DFT results

PtAuHg2 [I4/mmm] by r²SCAN => shear modulus G 11 GPa, modulus of elasticity in tension 31 GPa
GdCuGe24Si32P5H [P1] by r²SCAN => calculated density 3.77 g/cm³, energy relative to the most stable decomposition products 88 meV atom⁻¹, energy of cohesion 4.21 eV/atom
Ca4Bi2O9 [P-3c1], (0001) surface by r²SCAN => E_vac − E_VBM 4.47 eV
Ca2HfTiO6 [P21/c] by HSE06 => computed minimum direct energy gap 4.64 eV, computed Eg^SOC 4.60 eV
LiLa2AgTe4 [P-4] by HSE06 => computed minimum direct energy gap 1.77 eV
GdBi15Te15Se16S [P1] by r²SCAN+rVV10 => heat of formation -0.36 eV/atom
Er3Rh2Ge2Si [Cmcm] by r²SCAN => calculated density 9.52 g/cm³, energy relative to the most stable decomposition products 52 meV atom⁻¹, density of states at the Fermi energy 0.40 per eV per atom
LiZn7Ti8N16 [P1] by r²SCAN => volume 12.0 Å^3/atom
NaTl2SbTe3 [P213] by r²SCAN+rVV10 => calculated density 6.58 g/cm³, energy relative to the most stable decomposition products 21 meV atom⁻¹, energy of cohesion 2.74 eV/atom
K4MgO3 [Cc] by HSE06 => computed energy gap 3.28 eV
Mn2Sb [Cmcm] by r²SCAN => volume 18.9 Å^3/atom [measured: Mn2Sb (P4/nmm): volume 18.17 Å³/atom (diffraction)]
YZrRh2 [Fm-3m], (331)-oriented surface by r²SCAN => E_vac − EF 3.32 eV
ScCu2Al [Fm-3m] by r²SCAN, from the Fermi surface => ⟨ħω_p⟩ 5.24 eV
LaInSb [P4/nmm] by r²SCAN+rVV10 => heat of formation -0.97 eV/atom
RbHf2Zr2N5 [R-3m] by r²SCAN => volume 13.5 Å^3/atom
ordered Zr0.5Ti0.5SnO3 [R3] by r²SCAN => high-frequency dielectric constant ε∞ (r2SCAN) 4.81
Ca8Ni15O21(BO5)(O2)7 [P1] by r²SCAN+U => bulk modulus B 93 GPa
ordered In0.5GaAl0.5O3 [Pna21] by r²SCAN+rVV10 => heat of formation -2.36 eV/atom
KBa2Ta2VO9 [P-3m1] by r²SCAN (remark: the magnetic order is undecided) => largest atomic magnetic moment 1.46 Bohr magnetons, saturation magnetization 0.00 T
La3Ge2Si [Pnma] by r²SCAN => largest atomic magnetic moment 0.07 Bohr magnetons, saturation magnetization 0.00 T, magnitude of the spin polarisation of the Fermi-level density of states 0.00 %, E(lowest non-FM order) − E(FM) -5 meV per magnetic atom
MnCo10Al9 [I4/m] by r²SCAN (remark: the magnetic order is undecided) => net magnetization 0.00 μB/atom
KCdP [P63/mmc], neutral Cd vacancy by r²SCAN => change in total supercell magnetisation on introducing a vacancy 0.00 Bohr magnetons
Mg3NiTi4O12 [R-3] by r²SCAN (remark: the magnetic order is undecided) => largest atomic magnetic moment 1.63 Bohr magnetons, saturation magnetization 0.11 T, E(lowest non-FM order) − E(FM) -1 meV per magnetic atom
Ta2NbC2S [P63/mmc] by r²SCAN => volume 12.6 Å^3/atom
Li3Zn2In3Se4S4 [P21/m] by r²SCAN+rVV10 => volume 23.4 Å^3/atom
Cs2LiCuTe2 [Ibam], (010)-oriented surface by r²SCAN+rVV10 => semilocal IP 1.71 eV, EA (semi-local DFT) 0.28 eV
KLiCu2Si4O10F2 [C2/m] by r²SCAN+U => calculated density 3.39 g/cm³
Pt9Au5GeB2 [P31m], (0001) surface, slab: large by learned potential, on a structure that it relaxed and DFT didn't => MLIP adsorption energy of C (MLIP-relaxed structure, no DFT relaxation) 3.84 eV, MLIP adsorption energy of CH3 at the MLIP-relaxed geometry, without DFT relaxation 0.90 eV, MLIP adsorption energy of C relative to that of CH3 (MLIP-relaxed structure, no DFT relaxation) 2.94 eV
Nb [Im-3m] by RPA on RPBE's orbitals, for r²SCAN's lowest face => γ_RPA 2.49 J/m2
Sr3SbBr3 [I4132] by r²SCAN+rVV10 => calculated density 3.95 g/cm³, energy relative to the most stable decomposition products 30 meV atom⁻¹, energy of cohesion 3.87 eV/atom
Mg3Hg(SO4)4 [P-4m2] by r²SCAN+U, scaled to measurement => r2SCAN+U-derived photon energy of Mn(II) emission 2.64 eV
MnNi2CdSb2 [I-42d], (102)-oriented surface by r²SCAN => specific surface energy 1.02 J/m2